DFT results

* Cu3Te4 [P-42m]: r²SCAN+rVV10 volumetric mass density 6.71 g/cm³, energy relative to competing phases 78 meV atom⁻¹, cohesive energy 3.18 eV atom⁻¹, density of states at the Fermi energy 0.38 per eV per atom
* Cu4La4Sr2O13 [Cmmm, orthorhombic]: r²SCAN calculated bandgap energy 0.00 eV
* Ni3Sb5 [Cmc21, orthorhombic], (010) surface, slab: large: RPBE RPBE ΔE_ads(*H) 0.24 eV, adsorption energy of CO calculated with the RPBE functional -0.61 eV, RPBE-calculated ΔE_ads(H) − ΔE_ads(CO) 0.85 eV
* Sr2BeAs2 [Ibam]: r²SCAN+rVV10 bulk elastic modulus 52 GPa
* Sr2MnO3I [P4/nmm]: r²SCAN+rVV10 exfoliation energy 17.2 meV Å⁻²
* FeMnGe [P-3m1, trigonal]: r²SCAN volumetric mass density 7.73 g/cm³, energy relative to competing phases 97 meV atom⁻¹, cohesive energy 3.98 eV atom⁻¹, density of states at the Fermi energy 0.56 per eV per atom
* Re2B3 [P-3m1, trigonal]: PBEsol bulk elastic modulus 361 GPa
* Ni7Hf [Fm-3m, cubic], (110) surface: r²SCAN γ_surf 2.24 J m-2
* CaTe2O2F10 [P-1]: r²SCAN+rVV10 E_form -2.35 eV atom⁻¹
* Ni11O12 [C2, monoclinic]: r²SCAN+U average volume per atom 9.3 Å3/atom
* GaCH3Te [P312], Zn on Ga's site: the study of a defect (r²SCAN+rVV10, along one configuration coordinate) RT width of the acceptor PL band 0.25 eV, defect electron-phonon coupling strength (Huang-Rhys S) 6.6
* BaLa5Sb6 [C2/m]: r²SCAN bulk elastic modulus 50 GPa
* AsS7 [P1, triclinic]: G0W0@r²SCAN (with r²SCAN's spin-orbit coupling added) calculated direct QP gap (G₀W₀+SOC) 3.75 eV, calculated G0W0+SOC direct–fundamental gap difference 0.18 eV
* D023 titanium trialuminide, (112) surface: r²SCAN WF 4.27 eV
* Sr16Ti6IrTaO32 [P4/mmm]: r²SCANh calculated bandgap energy 1.68 eV
* Cd2TeS [Pna21, orthorhombic]: r²SCAN average volume per atom 29.9 Å3/atom
* Ga2Pt4Ni [Ibam, orthorhombic], (110) surface: r²SCAN (remark: on (110), O next to Ga and Pt, H to Pt) final-state energy for H2O dissociation onto adjacent sites (r2SCAN) -0.33 eV
* Mo2Nb9C9 [P-1, triclinic], (130) surface: r²SCAN γ_surf 1.79 J m-2
* K3SbO4 [P2/c, monoclinic]: HSE06 calculated bandgap energy 3.72 eV
* RuSi [P4/nmm]: HSE06 calculated bandgap energy 0.00 eV [observed: RuSi (P213): band gap = 0.31 eV (activated resistivity)]
* NbLa3O7 [Cmcm, orthorhombic]: r²SCAN bulk elastic modulus 129 GPa
* SrBaS2 [R-3m, rhombohedral]: HSE06 calculated bandgap energy 3.20 eV
* Pb5O8 [C2/m]: HSE06 average volume per atom 17.1 Å3/atom
* InHg2Au2Pd9Sb2 [Amm2, orthorhombic]: r²SCAN bulk elastic modulus 136 GPa